Simulation summary

formula	symmetry	method	remark	volume per atom [A^3/atom]	experiment
FePt	Pm3̄m	r²SCAN	not the ground state	14	FePt (P4/mmm): volume = 13.70 Å³/atom (diffraction)
CsBeCrF₆	P2₁/m	PBE+U	-	16	-